Calculated properties

* Na3CaYSe4 in P-43m: DFT-PBEsol mean atomic volume 30.3 Å3/atom
* Ba2SrO3 in P-3m1, external pressure of 1 GPa: PW91 mean atomic volume 20.1 Å3/atom
* EuIr9P5 in P63/mmc: PBE+U mean atomic volume 16.6 Å3/atom
* HgCd3S2Se2 in Pmm2: Stillinger-Weber (force field) mean atomic volume 26.3 Å3/atom
* Cd2BiVO6 in Cmc21: PBE+U mean atomic volume 14.7 Å3/atom
* Ag in Fm-3m: PET-OMat-S (machine-learned potential) mean atomic volume 17.9 Å3/atom; vs lab value: volume = 17.05 Å³/atom (293 K, diffraction)
* CaC2-type SrC2: DFT-r2SCAN mean atomic volume 19.1 Å3/atom; vs lab value: volume = 19.09 Å³/atom (diffraction)
* hexagonal close-packed Os: DFT-PBE mean atomic volume 14.2 Å3/atom; vs lab value: volume = 13.98 Å³/atom (diffraction)
* Au2Bi5 in I4/mmm, external pressure of 8 GPa: TPSS mean atomic volume 24.4 Å3/atom
* HgMn2O4 in C2/c: MACE-MPA-0 (machine-learned potential) (remark: doubtful) mean atomic volume 13.0 Å3/atom
* Mo2Ru2CN3 in P3m1, external pressure of 12 GPa: DFT-PBE mean atomic volume 10.0 Å3/atom
* La3FeAl2O9 in P4/mmm: DFT-PBEsol mean atomic volume 10.8 Å3/atom
* CuAu-ordered Ga2PAs in P-4m2: DFT-PBE mean atomic volume 22.2 Å3/atom
* VSnO4 in Cmmm, external pressure of 3 GPa: SevenNet-0 (machine-learned potential) mean atomic volume 11.3 Å3/atom
* rock-salt HfC in Fm-3m, (001) in-plane biaxial strain of +1%: SevenNet-0 (machine-learned potential) mean atomic volume 12.8 Å3/atom
* BaZrO3 in I4/mcm: DFT-PBE mean atomic volume 15.2 Å3/atom; vs lab value: BaZrO3 (Pm-3m): volume = 14.73 Å³/atom (diffraction)
* infinite-layer SrCuO2 in P4/mmm: MACE-MPA-0 (machine-learned potential) mean atomic volume 13.6 Å3/atom
* K3RbSeO4 in R3m: vdW-DF-cx mean atomic volume 21.9 Å3/atom
* MoSSe in P-6m2, external pressure of 1 GPa: PET-OMat-S+D3(BJ) (machine-learned potential) mean atomic volume 18.2 Å3/atom
* TiO2 in P6222, (10-10) in-plane biaxial strain of -2%: PET-OMat-S (machine-learned potential) mean atomic volume 19.9 Å3/atom; vs lab value: unstrained TiO2 (P42/mnm): volume = 10.39 Å³/atom (diffraction)
* 4H-Cu in P63/mmc: DFT-PBEsol mean atomic volume 11.4 Å3/atom; vs lab value: Cu (Fm-3m): volume = 11.83 Å³/atom (diffraction)
* CsCuCoF6 in Imma: PBE+U mean atomic volume 15.7 Å3/atom
* Cs2Ge2Cl3Br3 in Cm, +1.2% biaxial strain in the (001) plane: SevenNet-0 (machine-learned potential) mean atomic volume 38.2 Å3/atom
* MnFePt6 in P4/mmm: CHGNet 0.3.0 (machine-learned potential) mean atomic volume 15.0 Å3/atom